DFT results

Ta6CrMo5 (Immm), +3% biaxial strain in the (010) plane
functional: PBEsol
theoretical band gap: 0.00 eV

CNb (P-6m2), +1.6% [0001] uniaxial strain
functional: HSE06
theoretical band gap: 0.00 eV
expt.: unstrained CNb (Fm-3m): band gap 0 eV (a metal, no gap)